First-principles data

crystal & symmetry & measured & method & cell volume per atom [Å3/atom] \\
\hline
Pt8GeSi7 & Pm & - & PBEsol & 15.1 \\
orthorhombic SnGeTe₂ & Pmn2₁ & - & LDA & 28.3 \\
BaCaRu2O6 & Fm-3m & - & PBE & 12.6 \\
triclinic Ba₃B₆SnGeO₁₆ & P1 & - & PBEsol & 12.2 \\
rhombohedral ScInO₃ & R3c & - & PBEsol & 12.1 \\
PtS & P42/mmc & volume 18.36 Å³/atom (diffraction) & PBEsol & 18.3 \\
monoclinic arsenic(III) sulfide & P2₁/c & volume 23.14 Å³/atom (diffraction) & PBE+D3(BJ) & 22.0 \\
ReTe2 & Pa-3 & - & PBEsol & 22.9 \\
rock salt niobium monocarbide & Fm-3m & volume 11.16 Å³/atom (diffraction) & SevenNet-0 (machine-learned potential) & 11.4 \\
tetragonal Ga₄SbAs₂P & P-42m & - & r2SCAN & 23.5 \\
Al2Cl5F & I4/mmm & - & r2SCAN & 22.3 \\
trigonal Ga₂NP & P3m1 & - & PBEsol & 15.5 \\
rhombohedral KLiBiNbO₆ & R3 & - & PBE & 13.5 \\
orthorhombic SiGeO₄ & C222₁ & - & PBE & 15.3 \\
orthorhombic zinc silicon nitride & Pna2₁ & - & PBE & 10.6 \\
LaTiO3 & R-3c & LaTiO3 (Pm-3m): volume 12.05 Å³/atom (diffraction) & PBEsol & 12.0 \\
zircon-type ScPO4 & I41/amd & volume 10.43 Å³/atom (diffraction) & LDA & 10.2 \\
orthorhombic Ti₃MoN₂ & Imm2 & - & r2SCAN & 12.5 \\
rock salt gallium(III) nitride & Fm-3m & GaN (P63mc): volume 11.52 Å³/atom (diffraction) & LDA & 9.2 \\
3R-copper indium oxide & - & volume 13.60 Å³/atom (diffraction) & MACE-MPA-0+D3(BJ) (machine-learned potential) & 14.0 \\
monoclinic Hf₂TiSe₆ & C2/m & - & PBE+D3(BJ) & 23.0 \\
LuAlGa2O6 & Cm & - & PBE & 11.6 \\
orthorhombic SnSi₇ & Cmm2 & - & PBEsol & 22.8 \\
cubic Na₃LiO₂ & Pn-3m & - & MACE-MPA-0 (machine-learned potential) & 13.3 \\
monoclinic Cu₅Al & C2/m & - & PBE & 12.4 \\
orthorhombic SnGe & Pmma & - & GFN1-xTB (tight binding) & 28.3 \\
orthorhombic In₂GaSb₃ & Imm2 & - & PBE & 34.2 \\
tetragonal Ag₂IBr & P4/nmm & - & PET-OMat-S (machine-learned potential) & 27.1 \\
triclinic Re₃Te₂Se₂Br & P-1 & - & PBE+D3(BJ) & 24.8 \\
Ca2TiSnO6 & P4/mmm & - & BLYP & 13.1 \\
diamond-cubic Ge & Fd-3m & volume 22.63 Å³/atom (298 K, diffraction) & PBEsol & 23.2 \\
orthorhombic Sc₂InAlN₄ & Pmm2 & - & MACE-MPA-0 (machine-learned potential) & 11.1 \\